Computed values

At the r²SCAN+U level, Na2OsVO6 (R3) shows a volume of 11.9 Å³/atom.
According to hybrid DFT (HSE06), ordered Sr$_{0.5}$Ca$_{0.5}$Se (No. 141) has a formation enthalpy of -2.22 eV atom⁻¹.
At the DFT (r2SCAN) level, NaMgP (No. 194) shows a volume of 21.1 Å³/atom.
According to DFT (r2SCAN), Ti$_2$Fe$_3$P (No. 194) has a volume of 12.7 Å³/atom.
According to DFT (r2SCAN), YPdSb (No. 186) has a volume of 22.5 Å³/atom.
According to r²SCAN+U, antimony pentoxide (No. 15) (no spin) has a calculated energy band gap of 1.36 eV. Measurements on Sb2O5 (phase not stated) find a band gap of 3.0 eV (anodic passive film on the metal).
At the DFT (r2SCAN) level, Gd6Ni2Sn (Immm) shows a largest atomic magnetic moment of 7.30 μB, a saturation magnetisation μ_0M_s of 2.30 T, an absolute spin polarisation at the Fermi level of 36 % and an energy gain of the FM state over the most stable alternative spin configuration of 16 meV per magnetic atom.
At the r²SCAN+U level, Li$_3$NiCr$_2$O$_6$ (No. 2) shows a net spin moment of 0.00 μ_B/atom.
According to DFT (PBE), K$_2$LiVO$_4$ (No. 5) has a volume of 22.3 Å³/atom. When K2LiVO4 (C2/m) is measured, the volume is 15.24 Å³/atom (diffraction).
At the r²SCAN+U level, FeThBr$_6$ (No. 15) shows a calculated energy band gap of 3.07 eV.
According to r²SCAN+rVV10, NaCu$_2$Sb$_2$ (No. 139) has a formation enthalpy of -0.13 eV atom⁻¹.
According to PBEsol+DMFT at 600 K, paramagnetic, LuCrO3 (R3c) (double counting: following, kelvin: 600) has a paramagnetic DFT+DMFT gap of 2.5 eV, a largest long-lived local moment along one axis in paramagnetic DMFT of 2.9 μB and a largest equal-time local moment ⟨m_z²⟩^(1/2) from dynamical mean-field theory (DMFT) of 3.05 μB.
At the r²SCAN+rVV10 level, 2H-gallium(II) sulfide shows a net spin moment of 0.00 μ_B/atom.
According to DFT (r2SCAN), MoRuGe (No. 62) (no spin) has a volume of 14.7 Å³/atom.
At the hybrid DFT (HSE06) level, CaMgBe2Se4 (I-4) shows a net spin moment of 0.00 μ_B/atom.
According to DFT (r2SCAN), calcium magnesium tungstate (No. 146) has a volume of 11.7 Å³/atom. In the lab, Ca2MgWO6 (P21/c) shows a volume of 11.60 Å³/atom (293 K, diffraction).